Experiment gives unstrained MnTiO3 (R-3) a volume of 10.89 Å³/atom (diffraction).
Q: What does rigid-ion Morse (force field) give for pyrophanite (MnTiO3) (space group R-3) (-3% biaxial strain in the (0001) plane)?
A: The volume is 10.8 Å³ per atom.

Q: What does DFT-r2SCAN give for NbWMo2Se8 (space group Pmm2) (+1.5% biaxial strain in the (010) plane) (remark: doubtful)?
A: The density of states within about 0.4 eV of the Fermi level is 0.258 states/eV per atom.

Q: What does DFT-PBEsol give for Ba2TiTaO6 (space group P4/mmm, no. 123) (+2% biaxial strain in (100), no Poisson relaxation)?
A: The density of states within about 0.2 eV of the Fermi level is 0.257 states/eV per atom.

Q: What does DFT (LDA) give for an atomically thin sheet of CuInAsCl?
A: The mean distance to the nearest neighbour is 2.468 Å, the height between the outermost atoms is 3.960 Å, the lattice constant a is 3.991 Å and the mean distance from the In site to its 7 nearest neighbours is 2.933 Å.